With r²SCAN+rVV10, we obtain for Cu2Au2Sn5 (space group R3m) an atomic volume of 21.2 Å3/atom.
Calculations on Na2ZnGeO4 (space group Pc) with DFT-HSE06 yield a calculated energy gap of 4.56 eV.
With DFT-r2SCAN, we obtain for rhombohedral Th2SnTe (space group R-3m) a mass density of 9.05 g/cc, a cohesive energy (E_coh) of 5.31 eV/atom and a total DOS at the Fermi energy of 0.756 per eV per atom.
As measured, Bi4Se3 (R-3m) has a volume of 30.08 Å³/atom (diffraction). With r²SCAN+rVV10, we obtain for laitakarite (Bi4Se3) (space group R-3m) an atomic volume of 30.6 Å3/atom.
Calculations on rhombohedral Bi2ZnTiO6 (space group R3) (wavelength: 1550) with crystal optics for second-harmonic generation (r²SCAN's bands, shifted to HSE06's gap) yield a walk-off angle along the optimal phase-matching direction at 1550 nm of 3.2 °, a birefringence at a wavelength of 1550 nm of 0.123 and a shortest phase-matched second-harmonic wavelength of 427 nm.
Calculations on tetragonal MgPo6Te2 (space group P4/nmm) with DFT-r2SCAN yield a net magnetization of 0.00 Bohr magnetons per atom.
With a fit to the RPA's screening (on r²SCAN's bands), we obtain for orthorhombic CaGa2I4 (space group Cmmm) a screening parameter of 1.10 Å⁻¹.
With DFT-HSE06, we obtain for Cs2KSbCl6 (space group Fm-3m) a calculated min. direct gap of 4.20 eV.
With DFT-r2SCAN, we obtain for delafossite-type CuTaN2 a mass density of 9.15 g/cc, an energy relative to competing phases of 149 meV atom⁻¹ and a cohesive energy (E_coh) of 6.06 eV/atom.
Calculations on Cs2CdBr4 (space group P21/m) with r²SCAN+rVV10 yield a mass density of 4.25 g/cc, an energy relative to competing phases of 22 meV atom⁻¹ and a cohesive energy (E_coh) of 2.90 eV/atom.
Calculations on tetragonal CrSnO2F (space group P4mm) with r²SCAN+rVV10 yield a highest hole effective mass in any crystal direction of 2.76 mₑ, an energy separation between the highest and second-highest valence bands at the VBM k-point of 0.21 eV, a minimum energy separation to the next conduction band for states near the CBM of 0.53 eV and a minimum splitting between the top two valence bands near the VBM of 0.10 eV.
With DFT-r2SCAN, we obtain for monoclinic Ta2NbN5 (space group C2/m) a net magnetization of 0.00 Bohr magnetons per atom.
With DFT-r2SCAN, we obtain for hexagonal LuPdAs (space group P-62m) an E_form of -1.23 eV/atom.
With r²SCAN+rVV10, we obtain for rhombohedral Sr3SnS4 (space group R3m) a highest hole effective mass in any crystal direction of 0.24 mₑ, an energy separation between the highest and second-highest valence bands at the VBM k-point of 2.63 eV, a minimum energy separation to the next conduction band for states near the CBM of 0.00 eV, a minimum splitting between the top two valence bands near the VBM of 2.51 eV, a magnitude of the exchange splitting of the conduction band edge of 0.00 eV and a depth of the highest opposite-spin valence state below the valence band maximum of 0.00 eV.
Calculations on hexagonal TiP (space group P-6m2) with DFT-r2SCAN yield a net magnetization of 0.42 Bohr magnetons per atom.
With DFT-r2SCAN, we obtain for RaH2 (space group P4/nmm) an E_form of -0.51 eV/atom.